DFT results

CaAu4P2 (R-3m) was studied in r2SCAN, where its lowest Γ-point phonon frequency excluding acoustic modes (imaginary reported as negative) equals -81.26 cm⁻¹.
magnesium indium selenide (I-42m) ((110)-plane biaxial strain: -0.8%) was studied in HSE06 (remark: without LO-TO splitting), where its highest optical phonon frequency at Γ equals 285 cm⁻¹.
strontium aluminum niobate (P4/mmm) was studied in HSE06, where its average volume per atom equals 12 Å³/atom.
Sn3Ge2Si7 (Cm) was studied in HSE06, where its formation energy per atom equals 0.1 eV per atom.
Within r2SCAN, magnesium germanium diphosphide (Pna21) (remark: without LO-TO splitting) is found to have a highest optical phonon frequency at Γ of 390 cm⁻¹.
Pd2Cd5Ag (Cmmm) was studied in vdW-DF3-opt1, where its density of states N(E) averaged over approximately EF ± 0.2 eV equals 0.319 states/eV per atom.
Cs2CoS2F (P-3m1) was studied in PBEsol (remark: without LO-TO splitting), where its highest optical phonon frequency at Γ equals 336 cm⁻¹.
LuScSe2 (P4/mmm) was studied in HSE06, where its lowest Γ-point phonon frequency excluding acoustic modes (imaginary reported as negative) equals 32.27 cm⁻¹.
Within HSE06, SiGe (Pmma) ((010)-plane biaxial strain: +1.5%) is found to have a calculated energy band gap of 0.8 eV. In the lab, Si0.5Ge0.5 (alloy, amorphous) shows an optical gap of 1.45 eV (film, hydrogenated a-Si,Ge:H, about 50 at.% Ge, glow discharge, Tauc plot).
Within HSE06, Na6OTe2 (Fm-3m) is found to have an average electron effective mass of 0.20 m_e.
Within LDA, Al2GaB2P5 (Cm) is found to have an alloy formation enthalpy from the Imm2 parent compounds Al3B2P5 and Ga3B2P5 of -1.374 meV per atom.
Within r2SCAN, AgAlS2 (R-3m) (-1.2% uniaxial strain along [1-100]) is found to have an average volume per atom of 19 Å³/atom. When unstrained AgAlS2 (P3m1) is measured, the volume is 18.14 Å³/atom (diffraction).
Sr2Ca2Ru4SiGe3 (I4mm) was studied in HSE06, where its average volume per atom equals 22 Å³/atom.
Within PBE0, monoclinic Cu2SiS3 (+2.4% [001] uniaxial strain) is found to have a calculated Eg^dir of 3.024 eV, an E_strain of 3.294 meV per atom and a uniaxial stress (+ tensile, − compressive) of 2.491 GPa. As measured, unstrained Cu2SiS3 (Cc) has a band gap of 2.56 eV (powder).
ScNb2Ru3 (P4/mmm) was studied in OFR2 (remark: doubtful), where its density of states N(E) averaged over approximately EF ± 0.2 eV equals 0.704 states/eV per atom.
Tl2CuSbS4 (I-42m) was studied in r2SCAN+SOC, where its formation energy per atom equals -0.2 eV per atom.
Within WC, half-Heusler NbIrGe is found to have an average volume per atom of 18 Å³/atom. Measurements on NbIrGe (Pnma) find a volume of 15.52 Å³/atom (diffraction).
AuAs (Cmcm) (on the lattice of AuSb) was studied in PBEsol, where its density of states N(E) averaged over approximately EF ± 0.2 eV equals 0.451 states/eV per atom, its mean Fermi speed equals 5.778 10⁵ m/s, its free-carrier plasma energy averaged over all directions equals 4.616 eV and its product of resistivity and electron mean free path, averaged over directions equals 18.00 10⁻¹⁶ Ω m².
Within GW (G0W0@LDA), GeSi2 (P-3m1) is found to have a calculated energy band gap of 0.9 eV.
Within HISS, Ca2Au3Si (R-3m) is found to have an average volume per atom of 20 Å³/atom.
Zr2RuRh (Fm-3m) was studied in LDA, where its formation energy per atom equals -0.7 eV per atom.
MgRh2O6 (P-31m) was studied in PBEsol, where its density of states N(E) averaged over approximately EF ± 0.2 eV equals 0.881 states/eV per atom, its Hill shear modulus equals 62.00 GPa, its E_Hill equals 159.9 GPa, its C11 equals 236.6 GPa, its C12 equals 104.5 GPa and its C13 equals 91.66 GPa.
BSi2As (I-42d) ((100)-plane biaxial strain: -0.5%) was studied in MACE-MPA-0 (machine-learned potential) (remark: without LO-TO splitting), where its highest optical phonon frequency at Γ equals 432 cm⁻¹.
ZrIn2Al (I4/mmm) was studied in r2SCAN, where its e-ph resistivity at 300 K (I ∥ ab) equals 11.57 μΩ·cm, its c-axis resistivity due to electron-phonon scattering at 300 K equals 12.01 μΩ·cm, its total EPC strength λ equals 0.209 and its electron MFP at 300 K equals 15.95 nm.